Within r²SCAN, Ga5La3O12 (space group Ia-3d) is found to have a calculated density of 6.26 g/cc, an E_compound − E_competing phases of -1 meV/atom and an E_coh per atom of 5.75 eV per atom.
Within r²SCAN, Bi2Cs3NbO12V2 (31-2) (space group Cc) (remark: perhaps lowered by a distortion) is found to have a specific surface energy of 0.41 J/m2.
Within r²SCAN, B4Nb2Ti (space group Immm) is found to have a ρ(300 K) of 9.6 μΩ-cm.
Within r2SCAN+U with the gap of HSE06, with independent particles, CrTi2V2O8 (space group P1) is found to have a film k at 193 nm of 1.04 and a n_film(193 nm) of 2.39.
HfIr3H (space group R3m) was studied in r²SCAN, where its modulus of rigidity (G) equals 148 GPa and its Young's modulus E equals 379 GPa.
dolomite-type B2BaO6Ti was studied in r2SCANh, where its formation enthalpy equals -3.08 eV per atom.
Within HSE06, MgO3Pd (space group P-31c) is found to have a calculated Eg^dir of 2.95 eV.
Ge5P6Se18Sr (space group Pc) was studied in r2SCAN+rVV10, where its formation enthalpy equals -0.32 eV per atom.
Within isotropic Eliashberg theory in r2SCAN, BeLi (space group Fd-3m) (spin-orbit: if heavy) is found to have a Tc (iso. Eliashberg, r2SCAN, incl. any SOC correction) of 4.1 K.
Within r2SCAN's bands fitted to HSE06's (with spin-orbit coupling), pyrite-type GeO2 (temperature: 300, bands: hse06, carriers: electrons, doping: 19) is found to have an input bandgap (HSE06+SOC) of 3.05 eV.
CuAu-ordered Ga0.5Al0.5N (temperature: 300, grain: 20) was studied in r²SCAN, where its lattice thermal conductivity along the most conductive direction at 300 K (BTE, r2SCAN) equals 158.45 W/(m K), its isotropic average of the lattice thermal conductivity tensor at 300 K without isotopic disorder (phonon Boltzmann equation, r2SCAN meta-GGA) equals 154.73 W/(m K), its relative weight of four-phonon processes in the scattering of heat-conducting phonons at 300 K (r2SCAN Boltzmann transport) equals 2.1 %, its phonon mean free path at 50% cumulative lattice thermal conductivity at 300 K (BTE, r2SCAN) equals 326.0 nm, its lattice contribution to the thermal conductivity along a at 300 K (Boltzmann transport, r2SCAN functional) equals 158.45 W/(m K) and its lattice thermal cond. κ_latt ∥ b (T = 300 K, r2SCAN, Boltzmann eq.) equals 158.45 W/(m K).
Within r²SCAN, L21 Co2FeGa is found to have a formation enthalpy of -0.25 eV per atom. Experimentally, it has a formation enthalpy of -103.2 kJ/mol (powder, 298 K, high-temperature direct synthesis calorimetry).
AsGaSe4 (space group I-4) was studied in HSE06, where its calculated band gap equals 1.48 eV.
As4Ga2HgSi (space group I-42m) was studied in r²SCAN, where its calculated density equals 5.93 g/cc, its E_compound − E_competing phases equals 27 meV/atom and its E_coh per atom equals 3.03 eV per atom.
Sc4SbS2 (space group Cmcm) was studied in r²SCAN, where its principal plasma energy ratio ħω_p,mid/ħω_p,max equals 0.85, its solar absorptance of a flat surface equals 50 %, its light transmittance τv of a layer of thickness 200 nm under daylight illumination equals 0.00 %, its plasmonic figure of merit −ε′/ε″ at 555 nm equals 0.10, its spectral reflectance at 555 nm equals 44 % and its reflectance difference between polarizations at 555 nm equals 8 points.
BaMg2Te3 (space group Cmcm) was studied in r²SCAN, where its magnetization M equals 0.00 μB/atom.